Calculated properties

AlYN2 in P3m1; WC; CBM effective mass 0.25 m_e
molybdenum hemicarbide in P-31m; MACE-MPA-0 (machine-learned potential); mean atomic volume 12.4 Å^3/atom
Li2TaNbO6 in R-3; WC; formation energy from the elements -2.77 eV atom⁻¹
In2NP in Cm; PET-OMAD-S (machine-learned potential); formation energy from the elements 0.03 eV atom⁻¹
PbRu3O8 in C2/m, -1% uniaxial strain along [001]; GFN1-xTB (tight binding); energy difference ΔE with respect to the unstrained lattice 0.548 meV/atom; uniaxial stress (tension positive) -0.807 GPa
cobalt(II) tellurite in Pnma; r²SCAN; highest spin magnetic moment among all atomic sites 2.690 Bohr magnetons
Pt2Mn5Re in P4/mmm, (001)-plane biaxial strain: +1.5%; GGA-PBE; mean atomic volume 13.4 Å^3/atom
rhombohedral germanium(II) telluride, (0001)-plane biaxial strain: +1.5%; DFT-LDA (remark: without LO-TO splitting); highest-frequency Γ mode without LO–TO splitting 110 1/cm; vs experiment: unstrained GeTe (rhombohedral, R3m): highest zone-centre phonon 140 cm⁻¹ (A1 mode, Raman)
Ni2MnCo2Al5 in P4/mmm; MACE-MPA-0 (machine-learned potential); formation energy from the elements -0.56 eV atom⁻¹
rutile-type cobaltous fluoride, (001)-plane biaxial strain: -1.2%; PBEsol+U; total magnetic moment per atom 0.00 μB per atom
Ni2PdCo2 in R-3m, external pressure of 5 GPa; GGA-PBEsol; average DOS within approximately ±0.2 eV of the Fermi level 1.185 states/eV per atom; spin polarization near EF -72.47 %; highest spin magnetic moment among all atomic sites 1.838 Bohr magnetons
Fe11Lu3C4 in P6/mmm; GGA-PBE; total magnetic moment per atom 0.77 μB per atom
hexagonal caesium magnesium chloride in P63/mmc, -0.75% strain applied along the [0001] axis; HSE03; theoretical direct gap Eg,dir 6.230 eV; vs experiment: unstrained CsMgCl3 (P63/mmc): band gap 8.5 eV
ditantalum pentoxide in Cmmm, -2% strain applied along the [010] axis; optB86b-vdW; theoretical direct gap Eg,dir 2.701 eV; vs experiment: unstrained Ta2O5 (Amm2): band gap 4.0 eV (powder, diffuse reflectance)
sodium metaniobate in Amm2; revPBE; mean atomic volume 13.0 Å^3/atom; vs experiment: NaNbO3 (Pbcm): volume 11.89 Å³/atom (diffraction)
FeRuSr2O6 in Fm-3m; MACE-MPA-0 (machine-learned potential); isotropic aggregate VP 6.769 km s⁻¹; polycrystalline shear wave velocity 3.567 km s⁻¹; Debye temperature derived from elastic moduli 511.0 K